Simulation summary

## GdSb₂O₄Br (space group P2₁/c)
r2SCAN+rVV10 results
atomic volume: 17 A^3/atom

## Lu₄Zn₁₅ (space group Pmmm)
r²SCAN results
atomic volume: 17 A^3/atom

## LiSiBO4 (space group C2221)
r²SCAN results
atomic volume: 9 A^3/atom
lab value: LiSiBO4 (I-4): volume = 9.29 Å³/atom (diffraction)

## Tl₄OBr₂ (space group I4/mmm)
r2SCAN+rVV10 results
atomic volume: 33 A^3/atom

## Ni₂SeBr₂ (space group P-3m1)
r2SCAN+rVV10 results
atomic volume: 20 A^3/atom

## Mg3Mn2FeGe3 (space group Pmmn)
r²SCAN results
atomic volume: 17 A^3/atom

## Cu2ZnGeTe4 (space group I-42m)
r2SCAN+rVV10 results
atomic volume: 27 A^3/atom

## manganese chloride (space group P-1)
r2SCAN+U results
atomic volume: 23 A^3/atom

## BaMnFe2O6 (space group C2/m)
GGA-PBE results
atomic volume: 14 A^3/atom

## CaTh₆Pt₃ (space group P6₃mc), NSP calculation
r²SCAN results
atomic volume: 29 A^3/atom

## CaCo₂O₄ (space group P2₁/m)
r2SCAN+U results
atomic volume: 11 A^3/atom

## MnFeP₂O₇ (space group Pc)
r2SCAN+U results
atomic volume: 17 A^3/atom

## Y₃Pt₂AgIn₃ (space group P-62m)
r²SCAN results
atomic volume: 22 A^3/atom

## rhenium tetrachloride (space group P2/m)
r2SCAN+rVV10 results
atomic volume: 23 A^3/atom

## Hf₂IrGe (space group Cmc2₁)
GGA-PBE results
atomic volume: 19 A^3/atom

## Li₄Ta₅Os₄Al₃ (space group I-42m)
GGA-PBE results
atomic volume: 15 A^3/atom